crystal; symmetry; experiment; functional; volume [Å³/atom]
HfPo; P6_3/mmc; volume = 23.95 Å³/atom (diffraction); PBEsol; 24.6
hexagonal NiSe; -; volume = 15.51 Å³/atom (diffraction); PBEsol; 14.7
BaInAlTe4; P4/nbm; -; PBEsol; 36.0
LiSr4TaNb2O12; I4/mmm; -; MACE-MPA-0 (machine-learned potential); 13.5
VMoSi; P-62m; -; r²SCAN; 13.7
Nb4Pt; C2/m; -; r²SCAN; 17.2
Ba2SnBiO6; Fm-3m; -; MACE-MPA-0 (machine-learned potential); 16.0
Fe6CoNi5Pt2; Amm2; -; SevenNet-0 (machine-learned potential); 11.7
ordered Cd0.4Zn0.6S; C2; -; PET-MAD-S 1.6 (machine-learned potential); 21.7
SrNiGe2; Cmmm; -; r²SCAN; 19.9
Au4Al; Cmmm; Au4Al (P213): volume = 16.59 Å³/atom (diffraction); PET-OMAD-S (machine-learned potential); 17.6
YNi2Zn4; I4/mmm; -; PET-OMat-S (machine-learned potential); 14.9
ordered Hf1.5Zr1.5Fe4In; Cm; -; HSEsol; 14.7
Zr2Ti3Ge4; P21/c; -; r²SCAN; 17.1
Fr4Na3AgS4; C2/m; -; PET-MAD-S 1.6+D3(BJ) (machine-learned potential); 34.7
ordered Nb2WSi1.5Ge0.5; Amm2; -; LDA; 15.2